First-principles data

Compound & Space group & System & lab value & Functional & Remark & Largest atomic spin magnetic moment [μ_B] \\
\hline
CaCoO2 & Cmmm & - & - & SCAN+rVV10 & - & 2.680 \\
tetragonal double perovskite Ba$_{2}$HoTaO$_{6}$ & - & - & - & SOGGA & - & 3.831 \\
Fe2TlSnO6 & R3 & Mn substituting for Fe (site 2 of 2), 1 in 8 & - & DFT (r2SCAN) & - & 4.181 \\
lithium thallium manganese bromide (Li$_{2}$TlMnBr$_{6}$) & No. 2 & - & - & r2SCAN+rVV10 & - & 3.939 \\
TcCl3 & R-3m & Ru substituting for Tc, 1 in 6 & - & r2SCAN+D3(BJ) & doubtful: the cells may be in different spin or electronic states, so their differences needn't come from the stated change & 1.000 \\
TaVO5 & Pnma & Ge substituting for O (site 3 of 4), 1 in 20 & - & LDA+U & doubtful: differences from other cells or methods may come from unequal k-meshes, smearings or other settings & 1.815 \\
NpAl$_{2}$ intermetallic & No. 227 & neutral nitrogen interstitial, 24-atom simulation cell & - & DFT-PBEsol & doubtful & 2.679 \\
strontium iron nickel oxide (Sr$_{2}$FeNiO$_{6}$) & No. 225 & neutral nickel antisite on the iron site, 40-atom simulation cell & - & hybrid DFT (HSE06) & - & 3.324 \\
Cs$_{2}$VCl$_{4}$Br$_{2}$ (101) & No. 139 & film 11.9 angstroms in thickness & - & DFT (r2SCAN) & - & 1.007 \\
MnTe$_{2}$S$_{6}$ & No. 12 & isolated sheet, 2-layer stack & - & hybrid DFT (HSE06) & - & 3.414 \\
neptunium selenide (Np$_{2}$Se$_{5}$) & No. 137 & (001) face, film 10.3 angstroms in thickness & - & DFT (r2SCAN) & doubtful: the k-mesh, or the interpolation on it, may be too coarse & 3.627 \\
strontium silver chromium telluride (SrAgCrTe$_{3}$) & No. 11 & (010) face, film 8.4 angstroms in thickness & - & HSEsol & - & 3.504 \\
magnesium lanthanum vanadium oxide (MgLa$_{2}$VO$_{6}$) & No. 148 & (11$\bar{2}$0) face, film 5.5 angstroms in thickness & - & DFT-PBEsol & doubtful: the result may have an error that comes from the set-up or the analysis & 0.707 \\
LaRuSbO$_{6}$ (11$\bar{2}$0) & No. 149 & film 10.5 angstroms in thickness & - & hybrid DFT (HSE06) & - & 1.232 \\
MgVO3 & Cmcm & - & - & SOGGA & - & 0.993 \\
BaSrLaFeO$_{6}$ & No. 216 & - & - & MS2 & not the ground state & 2.464 \\
wolframite-type FeMoO₄(001) & - & 4.9 Å film & - & DFT (r2SCAN) & - & 3.352 \\
cobalt sulfide (CoS$_{26}$) & No. 1 & - & - & rVV10 & - & 0.935 \\
nickel tin oxide (NiSnO$_{3}$) & No. 161 & - & - & DFT (r2SCAN) & - & 1.623 \\
ZnAl$_{2}$O$_{4}$ spinel & No. 227 & copper substitutional on zinc, 1-in-8 replacement & - & r2SCAN+D3(BJ)-ATM & doubtful: the run may have ended in a false, metastable or unconverged electronic or spin state & 0.668 \\
CsVAs$_{2}$S$_{7}$ & No. 5 & - & - & hybrid DFT (HSE06) & - & 1.873 \\
Sr2Mn2O5 & Pbam & - & ordered moment = 3.44 μB (for Mn, at 20 K, by neutron diffraction, on a powder) & r2SCAN+rVV10 & not the ground state & 3.333 \\
barium nickel fluoride (Ba$_{2}$NiF$_{6}$) & No. 164 & - & Ba2NiF6 (tetragonal, I4/mmm): ordered moment = 1.9 μB (for Ni, 4.2 K) & SOGGA & - & 1.654 \\
copper iron selenide (CuFeSe$_{2}$) & No. 111 & platinum substitutional on copper (6-fold site), 1-in-8 replacement & - & hybrid DFT (HSE06) & doubtful & 3.615 \\